First-principles data

orthorhombic AgCd2GaO4 (Pmn2_1) by hybrid DFT (HSE06) (remark: doubtful) → hole mass (harmonic mean over directions) 3.359 m_e
Al3P2Sb (Cm) by AM05 (remark: doubtful: it includes the strain energy of another functional's geometry) → formation energy -0.31 eV per atom
InVO4 (Cmcm), -1.5% biaxial strain in the (100) plane by DFT-PBEsol → static dielectric constant 9.3
monoclinic Cs2AcLaSe4 (P2/m) by PET-MAD-S 1.6 (machine-learned potential) → shear modulus (Hill average) 20.03 GPa, Young's modulus (Hill average) 49.73 GPa, highest zone-centre vibration of the computed cell 155.8 cm⁻¹, Poisson's ratio (Hill average) 0.241, longitudinal speed of sound in a polycrystal 3.327 km/s, transverse speed of sound in a polycrystal 1.943 km/s
Mo2Ag2Cu (I4mm), at 8 GPa by DFT-PBEsol → lowest optical phonon at the zone centre (negative if imaginary) 90.19 cm⁻¹
rhombohedral ordered Sr0.5Ca0.5O (R-3m), (11-20)-plane biaxial strain: -1.5% by DFT (r2SCAN) → volume 15.2 Å³ per atom
Ca2PdNiZn (Imm2), at 5 GPa by DFT-PBEsol → calculated band gap 0.00 eV
orthorhombic Sc9NiPd2 (Immm) by DFT-PBEsol → density of states within about 0.4 eV of the Fermi level 1.057 states/eV per atom, shear modulus (Hill average) 41.88 GPa, Young's modulus (Hill average) 105.5 GPa, highest zone-centre vibration of the computed cell 247.3 cm⁻¹, energy of mixing from Sc3Ni and Sc3Pd in the Immm structure 4.265 meV/atom, Poisson's ratio (Hill average) 0.259
tetragonal diiron boride by hybrid DFT (HSE06) → formation energy -0.16 eV per atom; vs experimental value: formation enthalpy = -71 kJ/mol, or -0.245 eV/atom
Fe7Al2 (P-3m1), at 6 GPa by DFT-PBEsol → density of states within about 0.2 eV of the Fermi level 0.926 states/eV per atom, spin polarisation near the Fermi level -9.69 %, largest spin moment on one atom 2.233 μB
tetragonal LuY2Cu (P4/mmm) by DFT-PBEsol → resistivity times mean free path, ρλ (mean over directions) 12.41 10⁻¹⁶ Ω m², resistivity times mean free path, ρλ (in the basal plane) 10.02 10⁻¹⁶ Ω m², resistivity times mean free path, ρλ (along c) 23.70 10⁻¹⁶ Ω m², Poisson's ratio (Hill average) 0.283, longitudinal speed of sound in a polycrystal 3.584 km/s, transverse speed of sound in a polycrystal 1.970 km/s
monoclinic Cs2HgPbS4 (C2) by PET-OMat-S (machine-learned potential) (remark: without LO-TO splitting) → highest zone-center phonon 308 cm⁻¹
rhombohedral ordered In0.5Al0.5N (R-3m), (11-20)-plane biaxial strain: +1.6% by PET-MAD-S 1.6+D3(BJ) (machine-learned potential) → volume 10.5 Å³ per atom
trigonal TiMoTaSe6 (P3m1) by RPA@r2SCAN → formation energy -0.84 eV per atom
tetragonal CaPd2SiAs (I4mm) by PBEsol+DMFT → largest lasting moment of a d shell in the paramagnet 0.010 μB, largest instantaneous moment of a d shell 0.698 μB, mass enhancement of the quasiparticles 1.015
orthorhombic GeAsSe (Pnna), (001)-plane biaxial strain: +1.5% by r2SCAN+D3(BJ) → lattice constant a 5.158 Å, lattice constant b 10.34 Å, lattice constant c 11.74 Å, density 4.809 g/cm³, mean distance to the nearest neighbour 2.401 Å, shortest distance from Se to its first shell of neighbours 2.364 Å; vs experimental value: GeAsSe (Pnna): a = 5.062, b = 10.117, c = 11.687 Å (diffraction, on the paper's own axes); unstrained GeAsSe (Pnna): density = 5.03 g/cm³ (X-ray density, X-ray diffraction)
B2AsN (P-4m2), +1.5% biaxial strain in the (001) plane by hybrid DFT (HSE06) → lattice constant a 3.016 Å, lattice constant c 4.237 Å, density 4.763 g/cm³, mean distance to the nearest neighbour 1.788 Å, shortest distance from B to its first shell of neighbours 1.724 Å, longest distance from B to its first shell of neighbours 1.724 Å
hexagonal Mg5ZnO6 (P-6m2), 2 GPa by DFT-PBEsol → lowest optical phonon at the zone centre (negative if imaginary) 117.8 cm⁻¹, mean lattice thermal conductivity at 300 K 29.95 W/(m K), lattice thermal conductivity across the c axis at 300 K 28.68 W/(m K), lattice thermal conductivity along the c axis at 300 K 32.49 W/(m K), mean lattice thermal conductivity at 300 K with a single isotope of each element 31.27 W/(m K)
hexagonal nickel germanide (P6_3/mmc), with the lattice vectors of NiSn by BEEF-vdW → calculated band gap 0.00 eV
MgSbSe2I (C2/m), -0.8% uniaxial strain along [100] by r2SCAN+rVV10 → calculated smallest direct gap 1.513 eV
WPtS3Te (P3m1) by DFT (LDA) → calculated band gap 0.00 eV
monoclinic Ga2SeTe2 (Cc) by evGW0@r2SCAN → calculated smallest direct gap 2.327 eV; vs experimental value: Ga2SeTe2 (defect zincblende with ordered vacancy planes, F-43m): band gap = 1.22 eV (optical transmission and reflectance)
RbTlO2 (R3m) by SOGGA → calculated smallest direct gap 1.037 eV
fergusonite lutetium niobate, +2.4% uniaxial strain parallel to [100] by r2SCAN+D3(BJ)-ATM → mean electronic relative permittivity 4.591, long-wavelength refractive index (mean over directions) 2.143